| compound | space group | case | theory | remark | result | experiment |
|---|---|---|---|---|---|---|
| Mg5CdZn2O8 | P4/mmm | at 5 GPa | DFT-HSE06 | - | lattice parameter a 3.031 Å; cell length c 17.04 Å; D_calc 5.226 g/cm3; mean nearest-neighbor separation 2.069 Å; minimum distance from O to its nearest neighbors 2.036 Å; longest O bond length in the first coordination shell 2.338 Å | - |
| NaHClBr | Cm | -0.75% biaxial strain in the (100) plane | DFT-r2SCAN | - | lattice parameter a 7.636 Å; b-axis lattice constant 4.361 Å; cell length c 6.628 Å; D_calc 2.253 g/cm3; mean nearest-neighbor separation 1.904 Å | - |
| orthorhombic Al2GaP3 | Immm | - | DFT-r2SCAN | - | lattice parameter a 3.594 Å; b-axis lattice constant 5.053 Å; cell length c 10.81 Å; D_calc 3.664 g/cm3; mean nearest-neighbor separation 2.522 Å | - |
| delafossite CuAlO2 | R-3m | +3% biaxial strain in the (10-10) plane | DFT-r2SCAN | - | lattice parameter a 2.835 Å; cell length c 17.45 Å; D_calc 4.918 g/cm3; mean nearest-neighbor separation 1.901 Å; minimum distance from O to its nearest neighbors 1.895 Å; longest O bond length in the first coordination shell 1.945 Å | unstrained CuAlO2 (R-3m): a = 2.856, c = 16.94 Å (295 K, powder X-ray diffraction); unstrained CuAlO2 (rhombohedral, R-3m): density 5.104 g/cm³ (X-ray) |
| Mg2Al2Te4Se | P-3m1 | - | HSE06+D3 | - | lattice parameter a 4.130 Å; cell length c 17.29 Å; D_calc 4.500 g/cm3; mean nearest-neighbor separation 2.651 Å; minimum distance from Se to its nearest neighbors 2.832 Å; longest Se bond length in the first coordination shell 2.832 Å | - |
| Na2Bi2O2SSe | P4mm | -0.75% uniaxial strain along [001] | DFT-r2SCAN | - | lattice parameter a 4.046 Å; cell length c 9.325 Å; D_calc 6.604 g/cm3; mean nearest-neighbor separation 2.532 Å; minimum distance from Na to its nearest neighbors 2.690 Å; longest Na bond length in the first coordination shell 2.861 Å | - |
| monoclinic Al6NbTi | C2/m | - | DFT-r2SCAN | - | lattice parameter a 9.407 Å; b-axis lattice constant 3.824 Å; cell length c 7.655 Å; D_calc 3.998 g/cm3; mean nearest-neighbor separation 2.701 Å; β angle of the conventional unit cell 114.1 deg | - |
| Y2In2GaN5 | R-3m | -1.5% biaxial strain in the (10-10) plane | DFT-HSE06 | - | lattice parameter a 3.353 Å; cell length c 38.85 Å; D_calc 7.320 g/cm3; mean nearest-neighbor separation 2.276 Å; minimum distance from N to its nearest neighbors 2.185 Å; longest N bond length in the first coordination shell 2.372 Å | - |
| tetragonal CaIn3Sc2 | P4/mmm | - | DFT-r2SCAN | - | lattice parameter a 3.642 Å; cell length c 10.94 Å; D_calc 5.431 g/cm3; mean nearest-neighbor separation 3.118 Å | - |
| monoclinic F4Rb2S2Te | C2/m | - | DFT-r2SCAN | doubtful: two programs disagree under PBEsol | lattice parameter a 12.32 Å | - |
| tetragonal NbO4Sr2 | I4/mmm | -1% uniaxial strain along [110] | DFT-r2SCAN | - | lattice parameter a 4.001 Å; cell length c 12.71 Å; D_calc 5.420 g/cm3; mean nearest-neighbor separation 2.141 Å; minimum distance from Sr to its nearest neighbors 2.421 Å; longest Sr bond length in the first coordination shell 2.421 Å | - |
| In2GaP2Sb | I-4m2 | - | DFT-r2SCAN | - | lattice parameter a 4.212 Å; cell length c 17.98 Å; D_calc 5.029 g/cm3; mean nearest-neighbor separation 2.539 Å; minimum distance from Sb to its nearest neighbors 2.759 Å; longest Sb bond length in the first coordination shell 2.759 Å | - |
| trigonal CGe6Sn | P3m1 | +1.5% uniaxial strain along [0001] | DFT-r2SCAN | - | lattice parameter a 3.895 Å; cell length c 13.22 Å; D_calc 5.416 g/cm3; mean nearest-neighbor separation 2.333 Å; minimum distance from C to its nearest neighbors 2.037 Å; longest C bond length in the first coordination shell 2.037 Å | - |
| trigonal HgSeTeZn | P3m1 | +3% biaxial strain in the (001) plane | DFT-r2SCAN | - | lattice parameter a 4.451 Å; cell length c 14.04 Å; D_calc 6.515 g/cm3; mean nearest-neighbor separation 2.615 Å; minimum distance from Se to its nearest neighbors 2.450 Å; longest Se bond length in the first coordination shell 2.715 Å | - |
| 1T-tin diselenide | P-3m1 | +1.5% biaxial strain in the (0001) plane | r2SCAN+D3(BJ) | - | lattice parameter a 3.883 Å; cell length c 6.133 Å; D_calc 5.736 g/cm3; mean nearest-neighbor separation 2.729 Å; minimum distance from Se to its nearest neighbors 2.729 Å; longest Se bond length in the first coordination shell 2.729 Å | unstrained SnSe2 (P-3m1): a = 3.81, c = 6.14 Å (single crystal); unstrained SnSe2 (trigonal, P-3m1): density 6.01 g/cm³ |
| tetragonal Mg2SSe | I-42d | - | DFT-r2SCAN | - | lattice parameter a 5.807 Å; cell length c 11.59 Å; D_calc 2.714 g/cm3; mean nearest-neighbor separation 2.487 Å; mean Mg–neighbor distance (4 nearest neighbors) 2.514 Å | - |